Computed values

DFT (PBE) run on YCu2BS4 in Ama2 finished: net spin moment = 0.0 Bohr magnetons per atom
r²SCAN+U run on Cs2CdCoO4 in P2_1/m finished: theoretical density = 5.43 g/cm^3, formation energy with respect to competing phases = 37 meV per atom
r²SCAN+U run on Mn2AlO2(PO4) in C2 finished: theoretical density = 3.68 g/cm^3
r²SCAN+rVV10 run on RbCrI3 in P-1 finished: max. atomic moment = 3.68 μ_B, magnetization = 0.00 T, min(E_non-FM) − EFM = -5.2 meV per magnetic atom
r²SCAN+rVV10 run on Pd2IBrCl2 in P1 finished: calculated minimum vertical gap of the isolated monolayer minus its band gap = 0.29 eV, isolated-layer ionization energy IE (work function if metallic) = 6.06 eV, work function difference ΔΦ between the two faces of a free-standing layer = 1.03 eV, calculated band gap shift of the free-standing single layer relative to the bulk = 0.34 eV, isolated-layer net areal moment density m/A = 0 μB per nm²
r²SCAN+U+rVV10 run on NaMn2O3(OH) in P2_1/m finished: calculated min. direct gap = 1.71 eV
r²SCAN+U run on Na3Co5O10 in Cm finished: atomic volume = 10 A^3/atom
HSE06 hybrid DFT run on beta-PtO2 in Pnnm finished: calculated band gap = 2.1 eV; vs experiment: PtO2 (P-3m1): band gap = 1.3 eV (film, optical)
r2SCAN meta-GGA run on LuMn2Ge2 in I4/mmm finished: energy difference ΔE = E(AFM) − E(FM) with both states in the same structure = -46.6 meV per magnetic atom, change in E_AFM − EFM per 1% volume expansion = 4.28 meV per magnetic atom, relative volume difference between parallel and antiparallel spin alignments (parallel minus antiparallel) = 1.78 %, ratio of local moment magnitudes in the ferromagnetic state to those in the antiferromagnetic state = 1.02
r²SCAN+rVV10 run on LaThBi in I4/mmm finished: theoretical density = 9.73 g/cm^3, E_coh = 5.19 eV atom⁻¹, density of states at the Fermi energy = 0.826 per eV per atom
DFT (PBEsol) run on Tl2HgF8 in Cm finished: ΔEf = -1.7 eV atom⁻¹
r2SCAN meta-GGA run on MgOsO4 in I4_1md finished: atomic volume = 11 A^3/atom
r2SCAN meta-GGA run on Ca3Lu5Ni4Ge12 in Pmmm finished: theoretical density = 7.50 g/cm^3, formation energy with respect to competing phases = 30 meV per atom, E_coh = 4.56 eV atom⁻¹, density of states at the Fermi energy = 0.29 per eV per atom
DFT (PBE) run on Na2AuBi in Cmcm finished: theoretical density = 6.79 g/cm^3, formation energy with respect to competing phases = -29 meV per atom, E_coh = 2.32 eV atom⁻¹
HSE06 hybrid DFT run on AgCd2GaTe4 in I-42m finished: ΔEf = -0.5 eV atom⁻¹
r2SCAN meta-GGA run on Cs2CeI6 in Fm-3m finished: ΔEf = -1.6 eV atom⁻¹
r2SCAN meta-GGA run on YbCu3Mn4O12 in Im-3 finished: theoretical density = 6.86 g/cm^3, formation energy with respect to competing phases = -1 meV per atom, E_coh = 4.90 eV atom⁻¹, density of states at the Fermi energy = 0.40 per eV per atom
r2SCAN meta-GGA run on Ca4Fe3O9 in Cm finished: net spin moment = 0.0 Bohr magnetons per atom
r2SCAN meta-GGA run on VRe3 in Pm-3n finished: modulus of rigidity = 127 GPa, Young's modulus of elasticity = 338 GPa
r2SCAN meta-GGA run on Rh3Ga in Pm-3m finished: ΔEf = -0.3 eV atom⁻¹
r²SCAN+rVV10 run on YOI in P4/nmm finished: theoretical density = 5.44 g/cm^3, formation energy with respect to competing phases = -121 meV per atom, E_coh = 5.93 eV atom⁻¹
r2SCAN meta-GGA run on LiBaP3O9 in R3 finished: theoretical density = 3.06 g/cm^3, formation energy with respect to competing phases = 23 meV per atom, E_coh = 5.42 eV atom⁻¹
r²SCAN+rVV10 run on Be3As2 in P4_2/nmc finished: strongest IR peak position = 341 cm⁻¹, IIR of the most intense line = 1563 km/mol per formula unit, total integrated infrared absorption intensity per unit volume = 50.03 km/mol per Å³, relative contribution of the strongest band to the total infrared intensity = 42 %, highest zone-centre vibrational wavenumber excluding the longitudinal-optical (LO) shift = 615 cm⁻¹
r²SCAN+rVV10 run on stannite Cu2CdSnS4 in I-42m finished: net spin moment = 0.0 Bohr magnetons per atom